At the DFT (PBEsol) level, Mg2SiSe4 (P-3m1, no. 164) shows a bulk elastic modulus of 46 GPa.
At the r²SCAN+D3(BJ) level, Bi2Ge2O7 (Fd-3m) shows a theoretical min. direct gap of 3.441 eV.
According to PET-MAD-S 1.6+D3(BJ) (machine-learned potential), CH2ClI (Pna2_1, no. 33) (at p = 4 GPa) (remark: without LO-TO splitting) has a highest Γ-point phonon frequency of 3211 cm^-1.
According to TPSS, BaFCl (P4/nmm, no. 129) has a hole conductivity effective mass (directional harmonic mean) of 1.562 m_0.
At the PET-OMAD-S (machine-learned potential) level, In3GaP3Bi (Cm, no. 8) shows an isotropic shear modulus μ (Hill approximation) of 22.58 GPa, a Hill-averaged Young's modulus of 59.59 GPa, a Poisson's ratio (Voigt–Reuss–Hill average) of 0.319, a longitudinal wave velocity of the polycrystalline aggregate of 3.894 km s⁻¹, an aggregate shear-wave velocity VS of 2.006 km s⁻¹ and a Debye temperature from elastic constants of 224.3 K.
At the AM05 level, L12 Pt3Sn (+1% uniaxial deformation along [111]) shows a volume of 16.0 Å³ per atom. As measured, unstrained Pt3Sn (Pm-3m) has a volume of 16.00 Å³/atom (diffraction).
At the DFT (PBEsol) level, monoclinic AgCNS (+3% uniaxial deformation along [100]) shows an average electron effective mass of 0.71 m_0.
According to r2SCAN meta-GGA, FeRh4AuGa2 (P4/mmm, no. 123) has a N(E) within ~0.2 eV of EF of 0.485 states/eV per atom, a spin polarization near the Fermi level of -49.73 % and a maximum spin magnetic moment on a single atom of 3.398 μB.
At the PBEsol+SOC level, NpFe2Si2 (I4/mmm) (+4.5% biaxial strain in the (001) plane) (remark: doubtful) shows a magnetization M of 0.00 μB per atom.
According to PET-MAD-S 1.6 (machine-learned potential), Pd5Cu4 (I4/mmm, no. 139) (+2% (100) biaxial strain) has a volume of 13.8 Å³ per atom.
At the DFT (PBEsol) level, Pd5Mn2Sb (I4/mmm, no. 139) (remark: not the ground state) shows a bulk elastic modulus of 165 GPa.
According to r2SCAN meta-GGA, Si2CO6 (C222, no. 21) (remark: doubtful) has a hole conductivity effective mass (directional harmonic mean) of 2.459 m_0.
At the DFT (PBEsol) level, Li2BaNb2O7 (I4/mmm, no. 139) shows an average electron effective mass of 0.41 m_0.
At the PET-OMat-S (machine-learned potential) level, Nb5TaC3N3 (P3m1, no. 156) shows a bulk elastic modulus of 290 GPa.
At the r²SCAN-L level, TiCo (P4/mmm, no. 123) (lattice fixed to that of TiIr) shows a N(E) within ~0.2 eV of EF of 0.903 states/eV per atom, an average Fermi velocity of 3.315 10⁵ m/s, a spin polarization near the Fermi level of 42.33 % and a maximum spin magnetic moment on a single atom of 1.301 μB.
At the HSE06 hybrid DFT level, NaAgI6 (P-1, no. 2) (+1.5% (001) biaxial strain) shows a theoretical VBM–CBM gap of 0.88 eV.
At the HSE12s level, a sheet of Sn2SeTe (-1% biaxial strain in its plane) shows an ionization potential of 4.31 eV.
According to GFN1-xTB (tight binding), anatase (TiO2) (sheared by +0.75% between the [001] and [110] axes) has a strain energy of 0.066 meV per atom and a shear stress component of 0.310 GPa.
According to DFT (PBEsol), Na2LiCa6N3Te3 (C2/m, no. 12) has an E_f of -1.07 eV/atom.
According to HSE06 hybrid DFT, MnPd4Au (P-1, no. 2) has a magnetization M of 0.00 μB per atom.
At the optB88-vdW level, Mn2CrGeS6 (R3) shows a theoretical VBM–CBM gap of 0.00 eV.
At the r²SCAN0 level, ferroelectric thiourea (CH4N2S) (at p = 2 GPa) shows a theoretical min. direct gap of 5.403 eV.
According to DFT (PBEsol), K2TeAt6 (I4/m, no. 87) has an E_f of -0.80 eV/atom.
According to HSE06 hybrid DFT, TaPt (Pm-3m, no. 221) (lattice fixed to that of TaCo) has a N(E) within ~0.2 eV of EF of 0.893 states/eV per atom and an average Fermi velocity of 6.487 10⁵ m/s.
According to DFT (PBEsol), CaMgSn2O6 (Pmn2_1, no. 31) (lattice fixed to that of CaMgTi2O6) (remark: doubtful) has a hole conductivity effective mass (directional harmonic mean) of 2.087 m_0.
At the r2SCAN meta-GGA level, SrP (C2/m, no. 12) shows a d_avg (P site to first-shell neighbours) of 2.872 Å.
According to DFT (PBEsol), Na2LiNiH6 (Fm-3m, no. 225) (at p = 3 GPa) has a theoretical VBM–CBM gap of 0.00 eV.
At the r2SCAN meta-GGA level, MgAg2SiTeSe3 (Cm, no. 8) (remark: doubtful) shows a hole conductivity effective mass (directional harmonic mean) of 0.703 m_0.
At the r2SCAN meta-GGA level, vacancy-ordered double perovskite Cs2TeBr6 (Fm-3m, no. 225) (+0.75% uniaxial deformation along [001]) shows a strain energy of 0.069 meV per atom and a uniaxial stress (+ tensile, − compressive) of 0.092 GPa.
According to mBJ, CaPbTi2O6 (Amm2) (remark: doubtful) has a hole conductivity effective mass (directional harmonic mean) of 1.108 m_0.
At the vdW-DF2 level, CaMnO3 (Cmcm) (remark: doubtful) shows an average electron effective mass of 1.64 m_0.
According to r²SCAN+SOC, cubic PuAl3 (remark: not the ground state; doubtful) has a N(E) within ~0.2 eV of EF of 1.221 states/eV per atom and a maximum spin magnetic moment on a single atom of 4.775 μB.